Calculated properties

rhombohedral CaMg4Sc (R3m, rhombohedral) was studied in SevenNet-l3i5 (machine-learned potential), where its formation energy equals -0.01 eV per atom.

Within PET-OMat-S (machine-learned potential), monoclinic ZrVC2 (C2/m, monoclinic) is found to have a shear modulus (Hill average) of 143.4 GPa, a Young's modulus (Hill average) of 357.5 GPa, a Poisson's ratio (Hill average) of 0.246, a longitudinal speed of sound in a polycrystal of 8.245 km/s, a transverse speed of sound in a polycrystal of 4.785 km/s and an elastic Debye temperature of 710.5 K.

Measurements on HBr (Cmc21) find a volume of 23.36 Å³/atom (diffraction). Within PET-MAD-S 1.6+D3(BJ) (machine-learned potential), hydrogen bromide phase III (Cmc21, orthorhombic) is found to have a volume of 22.5 Å³ per atom.

Within PBE, monoclinic Y3AlO6 (Cm, monoclinic) is found to have a mean distance from the Y site to its first shell of neighbours of 2.274 Å.

tetragonal TiMoRu3Co3 (P4mm, tetragonal) (external pressure of 4 GPa) was studied in r²SCAN, where its density of states within about 0.2 eV of the Fermi level equals 1.067 states/eV per atom.

When HfO2 (monoclinic, P21/c) is measured, the highest zone-centre phonon is 774 cm⁻¹ (highest Raman-active mode, Raman spectroscopy). Within LDA, rutile HfO2 (P42/mnm) (remark: without LO-TO splitting) is found to have a highest zone-center phonon of 818 cm⁻¹.

Hf2CSi (Pmmn) (at 3 GPa) was studied in PBE, where its density of states within about 0.2 eV of the Fermi level equals 0.259 states/eV per atom.

Within MACE-MPA-0 (machine-learned potential), L10 NiFe (P4/mmm) (started as P4/mmm) is found to have an energy relative to the P4mm structure of -17.34 meV/atom.

Experiment gives unstrained CsH2PO4 (P21/m) a refractive index of 1.524 (at 589 nm, greatest principal value, optical microscopy). Within PBEsol, CsH2PO4 (P21) (-0.8% biaxial strain in the (001) plane) is found to have a lowest optical phonon at the zone centre (negative if imaginary) of 23.52 cm⁻¹, a mean electronic relative permittivity of 2.461 and a long-wavelength refractive index (mean over directions) of 1.569.

Within PBE, HfZr3O8 (R-3m) is found to have an electron effective mass of 0.89 electron masses.

Within PBE, orthorhombic Mo2Nb3C2N3 (Amm2, orthorhombic) is found to have a volume of 10.8 Å³ per atom.

Within r²SCAN, tetragonal Mg4CuO5 (I4/mmm, tetragonal) is found to have a density of states within about 0.2 eV of the Fermi level of 0.298 states/eV per atom.